Computed values

We ran DFT-r2SCAN on La₄Ga₄O₄Se₃S₅ (#6) and found that its static permittivity is 22.2.

When NaSrCaInBr6 (R3) is calculated with DFT-r2SCAN, the static permittivity is 8.8.

When beta-Ga₂O₃ (+2.4% biaxial strain in the (100) plane) is calculated with DFT-r2SCAN, the static permittivity is 11.8. In the lab, unstrained Ga2O3 (β, monoclinic, C2/m) shows a static permittivity of 10.

When TlSbF₆ (#12) is calculated with DFT-PBEsol, the static permittivity is 7.7.

When chalcopyrite CuBS₂ (+1% biaxial strain in the (110) plane) is calculated with DFT-PBEsol, the static permittivity is 9.8.

When BeCu2Br2Cl2 (Fmm2) is calculated with DFT-PBEsol, the static permittivity is 5.9.

When Mg₂Zn₂S₃Te (#38) is calculated with r²SCAN+D3(BJ), the static permittivity is 8.0.

When CaYAgSe₃ (#63) is calculated with DFT-PBEsol, the static permittivity is 20.6.

When Rb2Cu2SSe (Amm2) is calculated with r²SCAN+D3(BJ), the static permittivity is 6.8.

When K2Li2SeTe (P4mm) is calculated with DFT-PBEsol, the static permittivity is 8.6.

When BeZn₃S₄ (#215) is calculated with DFT-PBEsol, the static permittivity is 8.6.

We ran r²SCAN+D3(BJ)-ATM on SrBi2ZrO6 (R3) (at 8 GPa) and found that its static permittivity is 29.6.

When Rb2ZnGeSe4 (I-42m) is calculated with DFT-r2SCAN, the static permittivity is 8.0.

When Ba₃Ti₂O₇ (#42) is calculated with DFT-PBEsol, the static permittivity is 56.8.

We ran DFT-PBEsol on RbIn₂TlSe₄ (#187) (+2% biaxial strain in the (10-10) plane, other dimensions held) (remark: doubtful) and found that its static permittivity is 22.5.

We ran r²SCAN+D3(BJ) on Mg₂V₂O₇ (#12) (-1.5% biaxial strain in the (100) plane) and found that its static permittivity is 51.9. As measured, unstrained Mg2V2O7 (P-1) has a static permittivity of 10.5 (polycrystal, microwave dielectric measurement).